According to PET-MAD-S 1.6 (machine-learned potential), fluorite-type platinum dialuminide has a volume of 17.2 A^3/atom. When it is measured, the volume is 17.20 Å³/atom (diffraction).

At the DFT-PBEsol level, CSi3 in #156 ([0001] axis strained uniaxially by +2.4%) shows a calculated bandgap energy of 0.00 eV.